{"compound": "Sn₂AgNi₅", "space_group": "No. 38", "method": "optB88-vdW", "calculated VBM–CBM gap [eV]": 0.00}
{"compound": "2H-SnS₂", "space_group": "No. 164", "system": "(101̄0) plane strained biaxially by +1.6%, remaining dimensions unchanged", "method": "HSE06+D3", "calculated VBM–CBM gap [eV]": 2.43, "experiment": "unstrained SnS2 (P-3m1): band gap = 2.34 eV (indirect absorption edge at 5-300 K)"}